First-principles data

[MACE-MPA-0 (machine-learned potential)] Ti2CoPtSi2 [P21/m], (010) surface, 3.7 Å film: surface formation energy = 2.19 J/m2
[SCAN] PtS, (101) film, about 9 Å thick: EA = 5.04 eV
[PBE+D3(BJ)] W2S3Se [#8]: average volume per atom = 18.0 Å³/atom
[DFT (PBEsol)] γ′-TiCo3: average volume per atom = 11.1 Å³/atom [measured: volume = 11.80 Å³/atom (diffraction)]
[PET-OMat-S (machine-learned potential)] cubic cadmium sulphide [#216]: average volume per atom = 26.1 Å³/atom [measured: volume = 24.81 Å³/atom (diffraction)]
[DFT (PBE)] GaSb (gallium antimonide) [#156], neutral gallium-on-antimony antisite defect, 36-atom supercell, Ga-rich conditions (remark: doubtful): formation energy = 0.68 eV
[PBE+D3] SnSSe [P-3m1], As substituting for Se, 1 in 8 (remark: doubtful: it includes the strain energy of another functional's geometry): substitution energy E_sub = 1.55 eV
[MS2] ZrSiS (zirconium silicon sulfide) [#129], (100) facet, film thickness 8.8 Å: work function φ = 4.55 eV
[DFT (PBEsol)] HfZr3Ni7Ge6 [#166] (remark: doubtful: it includes the strain energy of another functional's geometry): mixing energy relative to Hf4Ni7Ge6 and Zr4Ni7Ge6 in the Im-3m structure = -0.708 meV per atom
[SevenNet-l3i5+D3(BJ) (machine-learned potential)] Li4TaNb3O12 [#146]: compression modulus = 112 GPa
[r²SCAN+D4] vulcanite (copper(II) telluride), sheet, 1L: work function φ = 4.55 eV
[SevenNet-l3i5 (machine-learned potential)] Li2AlGaO4 [#7]: compression modulus = 88 GPa
[DFT (PBEsol)] NbMo2, (10-10) film, t_film ≈ 12 Å, surface ∥ parent {211}_cubic, outermost Mo → Re (remark: doubtful): DOS within ~0.2 eV of E_F = 0.788 states/eV per atom
[PET-MAD-S 1.6+D3(BJ) (machine-learned potential)] Al5PAs3Sb [#160]: G_VRH = 37.56 GPa, VRH-averaged elastic modulus E = 95.06 GPa, C11 = 122.2 GPa, C12 = 42.39 GPa, C13 = 35.06 GPa, C33 = 139.0 GPa
[DFT (PBEsol)] L11 CoPt(11-20), film thickness 8.0 Å: DOS within ~0.2 eV of E_F = 1.273 states/eV per atom, spin polarization near the Fermi level = -68.42 %, largest on-site spin moment = 2.017 Bohr magnetons
[DFT (LDA)] Rb2CaHfSe4 [#12]: electron effective mass = 0.46 m_0